Computed values

[DFT (LDA)] lithium scandium selenide LiScSe2 (P-3m1), using the LiScS2 cell parameters: calculated Eg = 0.49 eV
[DFT (LDA)] silver indium gallium selenide Ag2InGaSe4 (I-42m): calculated Eg = 0.00 eV; vs experiment: AgGa0.5In0.5Se2 (alloy, I-42d): band gap 1.4 eV (optical transmission edge)
[DFT-r2SCAN] NaCuMgSnSe4 (I-4): mh* (harmonic average over directions) = 0.595 m₀
[SevenNet-l3i5 (machine-learned potential)] AgNi7 (P4/mmm): Voigt–Reuss–Hill shear modulus = 67.39 GPa, VRH Young's modulus = 180.1 GPa, elastic constant C11 = 301.6 GPa, elastic constant C12 = 97.07 GPa, elastic constant C13 = 158.7 GPa, elastic constant C33 = 218.6 GPa
[PET-OMat-S (machine-learned potential)] intermetallic Ni2Au (I4/mmm): bulk modulus B = 171 GPa
[HSEsol] intermetallic Hf2WNi (P4/mmm) (remark: without LO-TO splitting): highest Γ-point phonon frequency = 174 cm-1
[HISS+SOC] In2GeS (I-42d): average electron effective mass = 0.07 m₀
[DFT-PBEsol] Sr2AuP (Fm-3m): average volume per atom = 25.4 Å3/atom
[M11-L] LiYAuGa (F-43m) (remark: doubtful): average vF = 5.581 10⁵ m/s
[PET-OMat-S+D3(BJ) (machine-learned potential)] sodium platinum iodide Na2PtI6 (R-3): bulk modulus B = 18 GPa
[DFT-r2SCAN] strontium calcium cadmium oxide SrCaCd4O6 (C2): highest Gamma-point phonon wavenumber of the calculated cell = 474.5 cm-1, energy of mixing ΔE_mix (reference states: SrCa5O6 and SrCd5O6, both in space group C2/m) = -6.500 meV per atom
[DFT-PBEsol] CsLaO2 (P63/mmc): calculated Eg = 2.86 eV
[DFT-PBEsol] Ti2Pt2NiCuAl2 (P-4m2), -1% uniaxial strain parallel to [001]: DOS near EF (about ±0.2 eV) = 0.644 states/eV per atom, total energy per atom referenced to zero strain = 0.138 meV per atom, stress along the uniaxial loading direction (positive for tension) = -0.320 GPa
[DFT-r2SCAN] CaMg2As2O8 (P-3): crystallographic density Dx = 3.207 g/cm³, average nearest-neighbor distance = 1.764 Å, length of lattice vector a = 5.348 Å, lattice constant c = 7.661 Å, mean As-site bond distance (CN = 4) = 1.685 Å
[DFT-r2SCAN] SrNi2Si2N (I4/mmm), +1% uniaxial strain parallel to [100]: wavenumber of the lowest-lying optical phonon at the Brillouin zone centre (negative if imaginary) = 138.2 cm-1
[DFT-PBEsol] SrAs2Sc2O7 (R32): static dielectric constant ε0 = 7.6